Calculated properties

- LiNbO3-type nickel titanate: PBE calculated smallest direct gap 1.233 eV
- rock salt lithium bromide (Fm-3m, cubic), at p = 15 GPa: HSE06 calculated smallest direct gap 7.410 eV [measured: LiBr (rock salt, Fm-3m) at ambient pressure: band gap 7.6 eV (mostly low-temperature values)]
- ordered InAs₀.₇₅P₀.₂₅ (P-43m, cubic): B3PW91 calculated smallest direct gap 0.823 eV
- ordered GaSe₀.₅S₀.₅ (P-6m2, hexagonal), -1.6% [11-20] uniaxial strain: HSE06@PBE calculated smallest direct gap 1.923 eV
- beta-Zn2V2O7 (C2/m), -3.6% uniaxial strain along [100]: PBE0 calculated smallest direct gap 4.290 eV
- zinc blende cadmium selenide: AM05+SOC calculated smallest direct gap 0.408 eV [measured: band gap 1.7 eV (zincblende, 300 K)]
- anatase titanium dioxide (I4₁/amd, tetragonal), -1% [001] uniaxial strain: HSE06 calculated smallest direct gap 3.954 eV [measured: unstrained TiO2 (anatase, I41/amd): smallest direct gap 3.98 eV (experiment quoted from earlier work)]
- rock-salt CaTe (Fm-3m): revPBE+D3(BJ) calculated smallest direct gap 2.728 eV
- Sn₅MgO₆ (P4mm, tetragonal), biaxially strained by -0.8% in the (001) plane: PBE0@PBE calculated smallest direct gap 2.610 eV
- lanthanum yttrium oxide (LaYO₃) (P3m1, trigonal), biaxially strained by -3.6% in the (0001) plane: HSE06@PBE calculated smallest direct gap 6.214 eV
- vacancy-ordered double perovskite cesium hexachlorostannate (Fm-3m, cubic), (001) plane strained biaxially by -3%, remaining dimensions unchanged: HSE06@PBE calculated smallest direct gap 3.800 eV [measured: unstrained Cs2SnCl6 (cubic vacancy-ordered double perovskite, Fm-3m): optical gap 3.97 eV (powder, UV-visible reflectance/absorption)]
- TiPb2S6 (P-3m1): r2SCAN+rVV10 calculated smallest direct gap 0.519 eV
- B4 magnesium sulfide: GW (G0W0 from PBE) calculated smallest direct gap 5.123 eV
- CsKMgS₂ (P-4m2, tetragonal): LDA calculated smallest direct gap 2.200 eV
- GeSiN₂O (P2₁, monoclinic), (100) plane strained biaxially by +1.5%, remaining dimensions unchanged: HSE06@PBE calculated smallest direct gap 4.874 eV
- ordered Cd₀.₅Zn₀.₅Te (R3m, rhombohedral), at the lattice parameters of MnZnTe₂: r2SCAN calculated smallest direct gap 1.677 eV
- CsTlCl3 (Fm-3m), +1% uniaxial strain along [110]: LDA calculated smallest direct gap 1.523 eV
- InAlB₂N₄ (Pm, monoclinic), biaxially strained by +3% in the (010) plane: HSE06@PBE calculated smallest direct gap 1.433 eV
- Cd2ZnTe3 (P3m1): GLLB-SC calculated smallest direct gap 1.163 eV
- WMoSe3Te (P3m1): r2SCAN calculated smallest direct gap 1.348 eV
- yttrium fluoride (YF₃) (Pm-3m, cubic): PBEsol calculated smallest direct gap 7.798 eV
- MgGaAlSe₄ (I-4, tetragonal), at p = 4 GPa: HSE06 calculated smallest direct gap 3.502 eV
- anatase hafnium oxide, (001) plane strained biaxially by -3%, remaining dimensions unchanged: PW91 calculated smallest direct gap 5.035 eV [measured: unstrained HfO2 (phase not stated): smallest direct gap 5.9 eV]
- Y3ScO6 (R3), -0.5% biaxial strain in the (10-10) plane: LDA calculated smallest direct gap 4.563 eV